First-principles data

According to HSE06, chalcopyrite AgGaSe2 has a calculated minimum direct band gap of 1.39 eV, a volumetric mass density of 5.54 g cm⁻³ and an energy above the convex hull of competing phases of -64 meV/atom. Experiment gives it a band gap of 1.83 eV and a density of 5.741 g/cm³ (tetragonal, single crystal).

At the HSE06 level, Cs3H(SH)2 [No. 12] shows a calculated minimum direct band gap of 3.76 eV.

At the HSE06 level, KTe [No. 189] shows a calculated minimum direct band gap of 1.72 eV.

According to HSE06+D3, HfZrS6 [No. 6] has a calculated minimum direct band gap of 1.97 eV, a volumetric mass density of 4.88 g cm⁻³ and an energy above the convex hull of competing phases of 0 meV/atom.